First-principles data

| compound | symmetry | case | measured | theory | result |
|---|---|---|---|---|---|
| orthorhombic WO₃ | Pbcn | pressurized to 12 GPa | WO3 (P21/c) at ambient pressure: smallest direct gap = 3.5 eV (direct optical gap, photoelectrochemical) | r²SCAN+SOC | calculated smallest direct gap 2.027 eV |
| BaSiO3 | P212121 | - | - | DFT-r2SCAN | calculated smallest direct gap 5.475 eV |
| Hf2Zr2Se7Te | Pm | -0.75% uniaxial strain along [100] | - | HSE06+D3 | calculated smallest direct gap 0.507 eV; energy relative to the unstrained cell 0.516 meV/atom; uniaxial stress, positive in tension -0.799 GPa |
| monoclinic KH₃NBr | P2₁ | - | - | DFT (LDA) | calculated smallest direct gap 3.810 eV |
| Mg2MoO5 | Cmcm | at 10 GPa | - | DFT-HSE06 | calculated smallest direct gap 3.475 eV |
| orthorhombic CaAg₂SiS₄ | Pmn2₁ | ε_biax = +3% in the (001) plane | - | DFT-HSE06 | calculated smallest direct gap 3.185 eV; median energy of the optical transitions 7.059 eV |
| orthorhombic CSi₅ | C222 | - | - | PBEsol0 | calculated smallest direct gap 0.963 eV |
| triclinic C₅H₅N₃O | P1̄ | pressurized to 8 GPa | - | mBJ | calculated smallest direct gap 3.164 eV |
| tetragonal VNbY₂O₈ | I4̄m2 | ε_biax = +1% in the (110) plane | - | DFT-PBEsol | calculated smallest direct gap 3.303 eV |
| triclinic Sn₃AsO₄F₃ | P1 | using the Ge₃AsO₄F₃ cell parameters | - | vdW-DF-C09 | calculated smallest direct gap 3.194 eV |
| monoclinic ordered Mg₀.₅Zn₀.₅SnP₂O₈ | C2/m | ε_biax = +1.5% in the (001) plane | - | DFT-HSE06 | calculated smallest direct gap 4.822 eV |
| orthorhombic AgCNS | - | ε_biax = +3% in the (001) plane | - | DFT-HSE06 | calculated smallest direct gap 3.485 eV |
| tetragonal PtFeHf₂Sb₂ | I4̄2d | ε_biax = +2.4% in the (001) plane | - | ωB97X | calculated smallest direct gap 5.427 eV |
| monoclinic GeClBr | C2/m | - | - | DFT-HSE06 | calculated smallest direct gap 3.383 eV |
| kesterite-type SnCu₂MgSe₄ | - | - | - | DFT-r2SCAN | calculated smallest direct gap 0.277 eV |
| HgMg2SeTe2 | C222 | - | - | DFT-HSE06 | calculated smallest direct gap 1.052 eV; hole mass (harmonic mean over directions) 0.384 m_e |
| tetragonal ordered Ge₀.₈Sn₀.₂O | I4 | - | - | DFT-HSE06 | calculated smallest direct gap 1.548 eV |
| rhombohedral ordered Mg₀.₅Cd₀.₅S₀.₅Se₀.₅ | R3m | uniaxially strained by -1.5% along [0001] | - | DD-r²SCANH | calculated smallest direct gap 2.937 eV |
| trigonal ordered Mg₀.₅Zn₀.₅S | P3m1 | - | - | DFT-HSE06 | calculated smallest direct gap 3.622 eV; hole mass (harmonic mean over directions) 0.536 m_e |
| open-framework Si (Si24) | - | uniaxially strained by -0.8% along [001] | unstrained Si (Cmcm): smallest direct gap = 1.39 eV (powder, optical absorption edge); unstrained Si (Fd-3m): hole mass = 0.49 m_e (300 K) | DFT-HSE06 | calculated smallest direct gap 1.111 eV; hole mass (harmonic mean over directions) 0.294 m_e; energy relative to the unstrained cell 0.622 meV/atom; uniaxial stress, positive in tension -1.129 GPa |
| monoclinic ordered LiHf₀.₅Zr₁.₅N₃ | Cm | pressurized to 2 GPa | - | DFT-PBEsol | calculated smallest direct gap 1.804 eV |
| hexagonal ordered Hg₀.₅Mg₀.₅Te | P6₃mc | - | - | PBE0 | calculated smallest direct gap 1.657 eV |
| orthorhombic NbScO₄ | Cmmm | uniaxially strained by -1.6% along [100] | NbScO4 (P2/c): optical gap = 4.8 eV (from a fit with excitons, not a Tauc plot, at room temperature, by diffuse reflectance, on a powder) | DFT-HSE06 | calculated smallest direct gap 3.819 eV; hole mass (harmonic mean over directions) 1.857 m_e |
| monoclinic C₆H₉N₃S₂ | P2₁ | +2.4% (001) biaxial strain, out-of-plane dimension fixed | - | HSE06+D3(BJ) | calculated smallest direct gap 2.983 eV; hole mass (harmonic mean over directions) 3.705 m_e |